Simulation summary

Crystal; Symmetry; Case; Theory; Remark; Result; experiment
SbPbBiO6; No. 149; neutral Sb self-interstitial, 27-atom cell; DFT (r2SCAN); doubtful: the result may have an error that comes from the set-up or the analysis; maximum change in position of a host atom 2.490 Å; -
HfTaNbC3; P3m1; neutral H interstitial, 24-atom cell, from the pure elements; DFT (r2SCAN); -; ΔE_f 1.58 eV; -
Nb3Au; Pm-3n; -; DFT (LDA); -; electronic DOS in a window of about ±0.4 eV centered on the Fermi energy 1.144 states/eV per atom; -
indium metal; -; thin (001)-oriented layer, about 13 Å thick, with Mo for the outermost In; DFT (PBE); -; magnetic moment 0.47 μB per atom; -
PbHgSTe; No. 160; neutral antisite Pb on the Hg sublattice, 32-atom cell, from the pure elements; PET-MAD-S 1.6 (machine-learned potential); -; ΔE_f -0.20 eV; -
HfCoNiSi2; I-4m2; (100) surface, 7.5 Å film; DFT (r2SCAN); -; work function 4.50 eV; -
W2MoGeSi5; No. 107; neutral antisite Mo on the Si sublattice (site 3 of 5), 36-atom cell, from the pure elements; DFT (r2SCAN); doubtful: it includes the strain energy of another functional's geometry; ΔE_f 3.62 eV; -
(110) ordered Mg0.5Zn0.5O surface; No. 123; 17.0 Å film; PBEsol+D3(BJ); -; electron affinity χ 2.81 eV; -
PdTeSe; P3m1; (11-20) surface, 3.9 Å film; PET-MAD-S 1.6 (machine-learned potential); -; surface energy per unit area 0.44 J/m2; -
Zr4NiPd3Sn4; No. 215; -; DFT (r2SCAN); -; bulk modulus K 129 GPa; -
Cd4Hg2S3Se3; No. 156; substitutional Ga impurity at the Hg site (next to 4 S), 25% Ga; DFT (PBE); -; "unit-cell parameter a 4.310 Å; lattice constant c 20.89 Å; mean distance between the dopant and its 4 nearest neighbours 2.507 Å; volume change per atom -0.842 %"; -
lithium alanate; No. 215; substitutional Cd impurity at the Al site, 1 in 8; RPBE+D3; -; "total magnetic moment per cell 0.999 Bohr magnetons; largest local magnetic moment (spin contribution) 0.081 Bohr magnetons"; -
ordered Mo0.5W0.5S0.5Se1.5; No. 156; neutral vacant Se site (site 3 of 3), 24-atom cell, from the pure elements; DFT (LDA); doubtful: it includes the strain energy of another functional's geometry; ΔE_f 3.17 eV; -
LaOBiSeS; -; isolated sheet; DFT (PBE); -; reciprocal of the direction-averaged inverse hole effective mass 0.112 m_0; -
YScInN3; No. 65; neutral vacant Y site (site 2 of 2), 24-atom cell; DFT (PBE); -; "mean radial shift ⟨Δr⟩ of the defect's first neighbours (negative if inward) 0.112 Å; maximum change in position of a host atom 0.167 Å"; -
(110) HfPtS2Se2 surface; No. 44; 5.3 Å film; DFT (PBE); -; VBM depth below vacuum 5.54 eV; -
(11-20) ordered LiTa0.5Nb0.5O3 surface; No. 148; 10.3 Å film; AM05; doubtful: it includes the strain energy of another functional's geometry; surface energy per unit area 1.06 J/m2; -
ordered Bi2S1.5Te1.5; No. 2; neutral Bi self-interstitial, 30-atom cell; PBE+D3(BJ); -; "calculated largest E_g near the Fermi energy 0.215 eV; calculated energy of the lowest unoccupied state relative to the highest occupied state 0.000 eV"; undoped Bi2S1.5Te1.5 (alloy, R-3m): band gap = 0.2 eV (ARPES at 10-80 K)
H4MnO2BrCl; Cm; -; DFT (PBEsol); not the ground state; "reciprocal of the direction-averaged inverse hole effective mass 1.753 m_0; largest local magnetic moment (spin contribution) 4.346 Bohr magnetons; E_mix (ref. H4MnO2Cl2 and H4MnO2Br2, both C2/m) 2.956 meV/atom"; -
wurtzite InN; P63mc; neutral O interstitial, 36-atom cell, N-rich; vdW-DF-cx; doubtful: it includes the strain energy of another functional's geometry; ΔE_f 0.94 eV; -
(10-10) LaPd2Zn surface; No. 194; 3.8 Å film; DFT (PBEsol); -; work function 3.30 eV; -
dipotassium fluorophosphate; No. 62; neutral vacant K site (8-fold site), 28-atom cell, from the pure elements; DFT (PBEsol); doubtful; ΔE_f 4.67 eV; -
FeTeS; Pmn21; -; DFT (r2SCAN); without LO-TO splitting; highest Γ-point phonon frequency 350 cm^-1; -
(11-20) HfWN2 surface; No. 187; 5.9 Å film; DFT (PBE); -; "mean distance to the closest neighbouring atom 2.098 Å; film thickness t from the outermost nuclear positions 4.535 Å; shortest interatomic distance d_min 2.013 Å"; -
AuAg; No. 166; -; DFT (PBEsol); -; "unit-cell parameter a 2.881 Å; lattice constant c 14.01 Å; mass density 15.08 g cm⁻³; mean distance to the closest neighbouring atom 2.867 Å; shortest interatomic distance d_min 2.867 Å"; -
xenotime yttrium(III) phosphate; -; substitutional F impurity at the O site, 1 in 24; DFT (LDA); -; "total magnetic moment per cell 1 Bohr magnetons; largest local magnetic moment (spin contribution) 0.502 Bohr magnetons"; -
(001) Ta2MoSi6 surface; No. 21; 13.1 Å film; DFT (PBEsol); -; surface energy per unit area 2.51 J/m2; -
(11-20) sodium yttrium sulfide surface; No. 166; 8.0 Å film; DFT (PBE); -; "mean distance to the closest neighbouring atom 2.667 Å; film thickness t from the outermost nuclear positions 6.096 Å; shortest interatomic distance d_min 2.590 Å"; -
(100) BaZnAsF surface; No. 129; 6.3 Å film; DFT (PBEsol); -; surface energy per unit area 0.68 J/m2; -
LuAl3; No. 194; -; DFT (LDA); -; electronic DOS in a window of about ±0.2 eV centered on the Fermi energy 0.362 states/eV per atom; -
TiTaC; No. 74; substitutional Nb impurity at the Ti site, 1 in 8; DFT (PBE); doubtful: it includes the strain energy of another functional's geometry; energy of substitution 0.32 eV; -
LaYAl2O6; No. 155; -; DFT (PBE); -; "⟨ε_∞⟩ 4.455; polarization-averaged long-wavelength refractive index 2.111; birefringence Δn (n_e − n_o) -0.038"; -